Calculated properties

* AgCu7 (P-6m2), at 3 GPa: GFN1-xTB (tight binding) atomic volume 15.4 Å^3/atom
* Pb2CdS3 (Amm2): SevenNet-0 (machine-learned potential) atomic volume 26.1 Å^3/atom
* PtHf2S6 (#148): PBEsol0 computed electronic band gap 2.77 eV
* Al4IrRh3 (#123), ε_biax = -1% in the (110) plane: hybrid DFT (HSE06) computed electronic band gap 0.00 eV
* MgCdSeTe (#31), constrained to the HgMgSeTe lattice: PET-OMat-S (machine-learned potential) isotropic shear modulus μ (Hill approximation) 14.60 GPa, Hill-averaged Young's modulus 38.74 GPa, Voigt-Reuss-Hill Poisson ratio ν_VRH 0.327, polycrystalline longitudinal elastic wave velocity vl 3.554 km s⁻¹, S-wave velocity of the polycrystalline material 1.803 km s⁻¹, Debye temperature (elastic) 190.0 K
* CdKPS4 (#82): evGW0@r2SCAN computed electronic band gap 4.76 eV
* Co4PdPt3 (P-6m2), on the lattice of Co4Ni3Pd: rSCAN DOS within ~0.2 eV of EF 0.723 states/eV per atom, spin polarization near the Fermi level -62.56 %, maximum spin magnetic moment on a single atom 1.907 μ_B
* Bi2Ge2O7 (Fd-3m): MACE-MPA-0 (machine-learned potential) formation enthalpy -1.61 eV/atom
* Sn2Al4IrCe (#123): mBEEF magnetic moment 0.15 μB per atom
* Co8MoV (#83): BLYP (remark: doubtful) DOS within ~0.2 eV of EF 1.429 states/eV per atom, spin polarization near the Fermi level -34.22 %, maximum spin magnetic moment on a single atom 1.221 μ_B
* GeSi5 (P3m1), on the lattice of SnSi5: LAK computed minimum direct band gap 1.331 eV
* niobium diboride (#191), constrained to the WB2 lattice: r2SCAN+SOC computed electronic band gap 0.00 eV; vs measured: unstrained NbB2 (P6/mmm): band gap 0 eV (a metal, no gap)
* In3RhIr2Zr3 (#189): DFT (r2SCAN) atomic volume 18.8 Å^3/atom
* Ag4Au4Ge (#139), constrained to the Au4Ag4Sn lattice: DFT (PBEsol) DOS within ~0.2 eV of EF 0.300 states/eV per atom
* Os2FeZrB2 (#65), FM configuration: DFT (PBEsol) magnetic moment 0.24 μB per atom
* TaWTe4 (#35), constrained to the WTiTe4 lattice: r2SCAN+rVV10 mean distance to the closest neighbouring atom 2.743 Å, Ta-site bond length averaged over the 6 nearest neighbours 2.787 Å
* C5H13Cl3N2Zn (#4): HSE06+D3 computed minimum direct band gap 6.696 eV, reciprocal of the direction-averaged inverse hole effective mass 3.580 mₑ
* TaNb5C3Te6 (Cm): r2SCAN+D3(BJ) K0 60 GPa
* In4B3P7 (Imm2): DFT (r2SCAN) (remark: doubtful) average electron effective mass 0.33 mₑ
* SrNi4O8 (R-3m): CHGNet 0.3.0 (machine-learned potential) atomic volume 13.0 Å^3/atom
* molybdenum mononitride (#194), +1.6% [1-100] uniaxial strain: r2SCAN+SOC DOS within ~0.2 eV of EF 0.364 states/eV per atom, strain energy Es 4.099 meV atom⁻¹, uniaxial stress σ (positive in tension) 8.241 GPa
* Cd2MgTe3 (#5), shear strain of +4.5% between the [100] and [010] directions: optB88-vdW average electron effective mass 0.08 mₑ
* Sr2SBr2 (#166): BEEF-vdW C13 8.09 GPa, C33 19.72 GPa, C44 4.01 GPa, Voigt-Reuss-Hill Poisson ratio ν_VRH 0.287
* WGaLaO6 (#149): evGW@r2SCAN computed electronic band gap 5.15 eV